First-principles data

Compound; Space group; System; Theory; Remark; Result; measured
SnSeO5; C2/c; 3 GPa; DFT-PBEsol; -; "hole effective mass mh* harmonically averaged over directions 2.664 m_0; median photon energy hν for optical transitions 8.142 eV"; -
LaTaN2O; Fmmm; uniaxial [100] strain of -1.5%; HSE03; -; calculated direct gap Eg,dir 1.466 eV; unstrained LaTaN2O (alloy, Imma): band gap 2.0 eV (optical measurement)
CoPt5; C2/m; 16 GPa; PBEsol+DMFT; -; "max. long-lived d moment (PM state) 1.497 μ_B; largest instantaneous d-shell magnetic moment 1.865 μ_B; quasiparticle mass enhancement 1/Z 2.143"; -
ZnS; P63/mmc; -; sX-LDA; -; calculated energy gap 2.06 eV; ZnS (zincblende, F-43m): band gap 3.54 eV (300 K, direct)
C6H2B2Cl2O4; P-1; -; PBEsol+D3(BJ); doubtful; average electron effective mass 2.41 m_0; -
indium bismuthide; I4/m; -; DFT (r2SCAN); -; calculated energy gap 0.00 eV; -
Sn4Zn4Se7Te; P3m1; -; DFT (LDA); -; density of states within about 0.4 eV of the Fermi energy 0.236 states/eV per atom; -
Co3In2B2; Cmmm; -; DFT-PBEsol; -; B0 174 GPa; -